First-principles data

compound; symmetry; system; theory; cell volume per atom [Å³/atom]; experimental value
zinc-blende ZnSe; F-43m; -; revPBE+D3(BJ); 22; volume = 22.76 Å³/atom (diffraction)
rhombohedral In2GaAlO6; R3, no. 146; +4.5% (10-10) biaxial strain; SevenNet-0+D3(BJ) (machine-learned potential); 12; -
chalcopyrite ZnSnP2; -; uniaxial strain ε = +1.5% along [001]; PBE+D3(BJ); 23; -
rhombohedral Li2TaNbO6; R3, no. 146; uniaxial strain ε = -0.75% along [0001]; PBEsol; 10; -
CuAu-ordered InGaP2; P-4m2; -; PET-OMAD-S (machine-learned potential); 23; -
orthorhombic Ta3VO8; Cmmm, no. 65; -; PET-OMat-S (machine-learned potential); 12; -
tetragonal Ba2Zr6BCl17; I4/m, no. 87; -2.4% (110) biaxial strain; PBEsol; 24; unstrained Ba2Zr6BCl17 (I4/m): volume = 25.01 Å³/atom (diffraction)
InP; -; uniaxial strain ε = +1% along [111]; RPBE; 27; unstrained InP (F-43m): volume = 25.27 Å³/atom (diffraction)
rhombohedral Cs4NiAs2Cl12; R-3m, no. 166; -; SevenNet-0 (machine-learned potential); 31; -
hexagonal Y5Pb3; P63/mcm, no. 193; +3% (10-10) biaxial strain; PBEsol; 30; -
Sr3CdFe2O6; C2/m; +1.6% biaxial strain in the (100) plane; PBE; 15; -
GeSi3C3Sn; P3m1; at 1.5 GPa; GFN1-xTB (tight binding); 14; -